Simulation summary

Q: What does GW (G₀W₀@r²SCAN) give for neutral antisite zinc on the beryllium sublattice (site 1 of 2) in Be2 Cd2 S7 Zn3 (Cm) (42-atom simulation cell)?
A: The calculated largest spacing between adjacent energy levels near the Fermi level is 3.353 eV and the calculated energy gap between occupied and unoccupied states is 3.353 eV.

Task: estimate the B1WC result for neutral antisite scandium on the aluminum sublattice (site 2 of 2) in Al3 In1 N6 Sc2 (P-3m1) (48-atom simulation cell).
Answer: calculated largest spacing between adjacent energy levels near the Fermi level 2.239 eV and calculated energy gap between occupied and unoccupied states 2.239 eV

Task: estimate the HSE12 result for oxygen-site fluorine (site 3 of 6) in Ba1 O8 V3 (P2<sub>1</sub>/m) (1 out of 32) (remark: doubtful).
Answer: calculated largest spacing between adjacent energy levels near the Fermi level 3.174 eV

Task: estimate the DFT-HSE06 result for neutral antisite tellurium on the zinc sublattice (site 2 of 3) in Cd4 S5 Te2 Zn3 (R3m) (42-atom simulation cell).
Answer: calculated largest spacing between adjacent energy levels near the Fermi level 0.564 eV and calculated energy gap between occupied and unoccupied states 0.564 eV

In experiments on Cu1 Na1 S3 Zr1 (Cmcm), the band gap is 1.4 eV (powder, diffuse reflectance).
Task: estimate the DFT-r2SCAN result for Cu1 Na1 S3 Zr1 (Cmcm).
Answer: calculated largest spacing between adjacent energy levels near the Fermi level 0.786 eV and calculated energy gap between occupied and unoccupied states 0.786 eV

Task: estimate the DFT-r2SCAN result for As3 Cd1 Cs1 Mg3 (Pmm2).
Answer: calculated largest spacing between adjacent energy levels near the Fermi level 1.500 eV and calculated energy gap between occupied and unoccupied states 1.500 eV

Task: estimate the DFT-r2SCAN result for neutral antisite aluminum on the antimony sublattice in ordered AlAs<sub>0.2</sub>Sb<sub>0.8</sub> (I-4) (40-atom simulation cell).
Answer: calculated largest spacing between adjacent energy levels near the Fermi level 1.140 eV and calculated energy gap between occupied and unoccupied states 0.000 eV

Q: What does DFT-HSE06 give for a neutral Zn vacancy (4-fold site) in Sr2Zn3O5 (Immm) (50-atom cell) (remark: doubtful: the run may have ended in a false, metastable or unconverged electronic or spin state)?
A: The calculated largest spacing between adjacent energy levels near the Fermi level is 2.265 eV and the calculated energy gap between occupied and unoccupied states is 0.000 eV.

Q: What does DFT-HSE06 give for sodium permanganate (NaMnO<sub>4</sub>) (P2<sub>1</sub>/c)?
A: The calculated largest spacing between adjacent energy levels near the Fermi level is 3.441 eV and the calculated energy gap between occupied and unoccupied states is 3.441 eV.

Task: estimate the HSE06+D3(BJ) result for In3Ga3SeTe5 (Cm).
Answer: calculated largest spacing between adjacent energy levels near the Fermi level 1.448 eV and calculated energy gap between occupied and unoccupied states 1.448 eV

Task: estimate the DFT-HSE06 result for As2 Ga1 In7 P6 (Pm).
Answer: calculated largest spacing between adjacent energy levels near the Fermi level 1.146 eV and calculated energy gap between occupied and unoccupied states 1.146 eV

Task: estimate the AM05 result for a neutral Sc-on-In antisite in YSc3In2N6 (P2/m) (24-atom cell).
Answer: calculated largest spacing between adjacent energy levels near the Fermi level 0.659 eV and calculated energy gap between occupied and unoccupied states 0.659 eV

Task: estimate the SOGGA11-X result for neutral antisite antimony on the arsenic sublattice (site 2 of 2) in As6 In8 P1 Sb1 (Fmm2) (32-atom simulation cell).
Answer: calculated largest spacing between adjacent energy levels near the Fermi level 1.992 eV and calculated energy gap between occupied and unoccupied states 1.992 eV

As measured, undoped AgGaS2 (I-42d) has a band gap of 2.6 eV.
Q: What does HSE12 give for gallium-site zirconium in tetragonal silver thiogallate (Zr doping level: 25%)?
A: The calculated largest spacing between adjacent energy levels near the Fermi level is 1.607 eV, the calculated energy gap between occupied and unoccupied states is 0.478 eV, the total spin moment m<sub>s</sub> of the cell is 1 μB and the largest on-site spin moment is 0.618 μB.

Task: estimate the DFT-r2SCAN result for F substituting for O (next to 2 Nb) in KNbO3 (P4mm) (1 in 24).
Answer: calculated largest spacing between adjacent energy levels near the Fermi level 2.046 eV and calculated energy gap between occupied and unoccupied states 0.000 eV

Q: What does PBE0 give for a neutral Cu interstitial in BaRuSbO6 (P312) (27-atom cell) (remark: doubtful)?
A: The calculated largest spacing between adjacent energy levels near the Fermi level is 1.152 eV.

Q: What does HSEsol give for Cd7 Hg1 S4 Se4 (P1)?
A: The calculated largest spacing between adjacent energy levels near the Fermi level is 1.413 eV and the calculated energy gap between occupied and unoccupied states is 1.413 eV.

Task: estimate the HISS result for oxygen-site fluorine (site 1 of 3) in NaH<sub>3</sub>N<sub>2</sub>C<sub>2</sub>O<sub>3</sub> (P2<sub>1</sub>/m) (1 out of 12).
Answer: calculated largest spacing between adjacent energy levels near the Fermi level 3.088 eV, calculated energy gap between occupied and unoccupied states 3.088 eV, total spin moment m<sub>s</sub> of the cell 1 μB and largest on-site spin moment 0.385 μB

Task: estimate the DFT-r2SCAN result for Ba1 O8 Sr5 Ti1 (P4/mmm) (intermediate pair).
Answer: calculated largest spacing between adjacent energy levels near the Fermi level 3.141 eV and calculated energy gap between occupied and unoccupied states 3.141 eV

When Ba1 Cu1 S3 Sc1 (Cmcm) is measured, the optical gap is 2.06 eV (at an unstated temperature, by diffuse reflectance, on a powder).
Task: estimate the DFT-HSE06 result for sulfur-site arsenic (6-fold site) in Ba1 Cu1 S3 Sc1 (Cmcm) (1 out of 18).
Answer: calculated largest spacing between adjacent energy levels near the Fermi level 1.460 eV and calculated energy gap between occupied and unoccupied states 0.000 eV

Task: estimate the SCAN result for tin-site aluminum in ordered Sn<sub>0.5</sub>Ge<sub>0.5</sub>O<sub>2</sub> (Cmmm) (Al doping level: 25%).
Answer: calculated largest spacing between adjacent energy levels near the Fermi level 2.236 eV and calculated energy gap between occupied and unoccupied states 0.000 eV

Task: estimate the HISS result for Ga2Se2Te (I41md).
Answer: calculated largest spacing between adjacent energy levels near the Fermi level 2.936 eV and calculated energy gap between occupied and unoccupied states 2.936 eV

Task: estimate the SOGGA result for platinum-site iron (site 2 of 2) in a sheet of Hf1 Pt3 Se8 (1 out of 9) (remark: doubtful: the moment doesn't fit the electron count, so bands are partly filled on this k-mesh).
Answer: calculated largest spacing between adjacent energy levels near the Fermi level 0.390 eV and calculated energy gap between occupied and unoccupied states 0.000 eV

Q: What does r²SCAN+D3(BJ)-ATM give for Br5 Cs2 Tl3 (C2/m)?
A: The calculated largest spacing between adjacent energy levels near the Fermi level is 3.132 eV and the calculated energy gap between occupied and unoccupied states is 3.132 eV.